With PBE+U, we obtain for Co2F9MgRb3 in P4/mmm, tetragonal a unit-cell edge length a of 4.123 Å and a cell length c of 12.71 Å.

With GGA-PBEsol, we obtain for MoN2Zr in Pmm2, orthorhombic a density ρ of 8.244 g/cc, an average nearest-neighbor distance of 2.195 Å, a unit-cell edge length a of 2.858 Å, a lattice parameter b of 2.956 Å, a cell length c of 5.131 Å and an average nearest-neighbor distance at the 6-coordinate Zr site of 2.262 Å.

Calculations on Bi5Ga in P-62m, hexagonal with GGA-PBE yield a cell volume per atom of 31.0 A^3/atom.

Calculations on GeMoSi in I4mm, tetragonal ((001) in-plane biaxial strain of +1.5%, no out-of-plane cell relaxation) with LDA yield a calculated energy band gap of 0.00 eV.

With LDA+SOC, we obtain for Pt (under 5 GPa pressure) a N(E) within ~0.2 eV of EF of 1.593 states/eV per atom and a mean carrier speed at the Fermi energy of 4.029 10⁵ m/s.

Calculations on Au2CuPt3Sn6 in P-3m1, trigonal with PET-OMat-S (machine-learned potential) yield an elastic constant C44 of 29.68 GPa, a Poisson's ratio (Voigt–Reuss–Hill average) of 0.389, a longitudinal wave speed cL in a polycrystal of 3.268 km/s, a polycrystalline shear wave velocity of 1.396 km/s and an elastic-constant Debye temperature TD of 168.9 K.

With GGA-PBE, we obtain for Au4BaS6 in R-3m, rhombohedral a density ρ of 4.972 g/cc, an average nearest-neighbor distance of 2.513 Å, a unit-cell edge length a of 7.829 Å, a cell length c of 21.10 Å and an average nearest-neighbor distance at the 6-coordinate Ba site of 3.193 Å.

Calculations on Ba2BiO6Ta in Fm-3m, cubic with PW91 yield a calculated direct gap Eg,dir of 2.764 eV. Experimentally, Ba2BiO6Ta (R-3) has a band gap of 3.2 eV (film, 40 nm, optical absorption).

With GGA-PBEsol, we obtain for CrMoO6 in P4/mbm, tetragonal a cell volume per atom of 12.0 A^3/atom.

Calculations on Bi2FeO6Ru in R3, rhombohedral (-1% isotropic strain within the (11-20) plane) with GGA-PBEsol yield a largest on-site spin moment of 3.585 μB, an E_strained − E_unstrained of 0.934 meV per atom and a ⟨σ∥⟩ (tension positive) of -1.073 GPa.

With GFN1-xTB (tight binding), we obtain for MoS4W in Pmma, orthorhombic (remark: doubtful: it relaxed to a cell whose proportions differ from the given one's by over 8%) a calculated direct gap Eg,dir of 1.719 eV. In experiments on Mo0.5W0.5S2 (alloy, P63/mmc), the smallest direct gap is 1.86 eV (300 K, A exciton transition energy, exciton binding not added).

Calculations on Ag9AuIn2 in Cmmm, orthorhombic (under 6 GPa pressure) with r²SCAN yield a N(E) within ~0.4 eV of EF of 0.271 states/eV per atom.

With PBE+D3(BJ), we obtain for Al2SSe in P-6m2, hexagonal a unit-cell edge length a of 3.639 Å, a cell length c of 15.97 Å, a density ρ of 2.993 g/cc, an average nearest-neighbor distance of 2.384 Å, a shortest Al nearest-neighbour distance of 2.339 Å and a maximum first-shell bond length around aluminum of 2.570 Å.

Calculations on Cr2MoO9 in P4/mmm, tetragonal (under 5 GPa pressure) with GGA-PBEsol yield a unit-cell edge length a of 3.643 Å, a cell length c of 10.84 Å, a density ρ of 3.972 g/cc, an average nearest-neighbor distance of 1.798 Å, a shortest Mo nearest-neighbour distance of 1.821 Å and a maximum first-shell bond length around molybdenum of 1.884 Å.

With PBE+D3(BJ), we obtain for HfS2Se2W in P3m1, trigonal a density ρ of 7.884 g/cc, an average nearest-neighbor distance of 2.521 Å, a unit-cell edge length a of 3.386 Å, a cell length c of 12.39 Å and an average nearest-neighbor distance at the 6-coordinate Hf site of 2.577 Å.

With HSE06@PBE, we obtain for Cd4S5SeZn2 in P3m1, trigonal a calculated direct gap Eg,dir of 1.603 eV.